Simulation summary

Crystal, Space group, System, Theory, Result, lab value
TiTaVC3, No. 156, -, PET-OMat-S (machine-learned potential), mean atomic volume 10 Å3/atom, -
PtS2, -, 2D sheet, r2SCAN meta-GGA, nearest-neighbor distance averaged over all atoms 2.389 Å; height difference Δz between the highest and lowest atoms 2.483 Å; lattice constant a 3.536 Å; Pt-site bond length averaged over the 6 nearest neighbours 2.389 Å, -
Mn3NiLi2O8, No. 160, -, vdW-DF-cx, largest atomic spin magnetic moment 2.636 μB, "LiNi0.5Mn1.5O4 (P4332): ordered moment = 2.8 μB (for Mn, at 5 K, by neutron diffraction, on a powder)"
TaGe2Sb, No. 160, +2% (0001) biaxial strain, DFT (PBEsol), DOS within ~0.2 eV of EF 0.524 states/eV per atom; average band velocity magnitude at EF 3.713 10⁵ m/s; energy relative to the unstrained structure 5.887 meV atom⁻¹; direction-averaged in-plane stress σip (positive for tension) 2.451 GPa, -
ReSnS3Se, No. 156, "ε = +2.4% along [0001], all other strain components zero", PBE+D3(BJ), nearest-neighbor distance averaged over all atoms 2.522 Å; minimum first-shell distance around Sn 2.567 Å; maximum first-shell bond length around tin 2.702 Å, -
Al6NbTa, No. 12, 2 GPa, DFT (PBEsol), lattice constant a 9.302 Å; unit cell dimension b 3.808 Å; lattice constant c 7.617 Å; ρ_calc 5.879 g cm⁻³; nearest-neighbor distance averaged over all atoms 2.691 Å; minimum first-shell distance around Al 2.689 Å, -
HfS2, -, "2D sheet, biaxially strained in plane by +0.75%", SevenNet-0 (machine-learned potential), min. optical phonon freq. at Γ (imag. as negative) 145.1 1/cm, -
beta-GaS, No. 194, -, PBE+D3(BJ), mean atomic volume 21 Å3/atom, volume = 21.57 Å³/atom (diffraction)
Ta2AgLaO7, No. 119, under uniaxial strain of -3% in the [110] direction, DFT (PBEsol), computed energy band gap 1.3 eV, -
SnGe3Se4, No. 12, -, PET-OMAD-S (machine-learned potential), Hill shear modulus 28.80 GPa; modulus of elasticity (Hill average) 73.18 GPa; Poisson's ratio (Voigt–Reuss–Hill average) 0.270; polycrystalline longitudinal sound velocity 3.911 km/s; vt (polycrystal) 2.194 km/s; Debye temperature from elastic constants 257.0 K, -
Mo2ZrHfSi2, No. 26, -1.6% (001) biaxial strain, r2SCAN meta-GGA, DOS within ~0.4 eV of EF 0.413 states/eV per atom; energy relative to the unstrained structure 9.498 meV atom⁻¹; direction-averaged in-plane stress σip (positive for tension) -5.707 GPa, -
AlGa3PAs3, No. 160, "+2% biaxial strain parallel to (0001), zero out-of-plane strain", PBE+D4, directional harmonic mean hole mass ⟨1/mh*⟩⁻¹ 0.120 m₀, -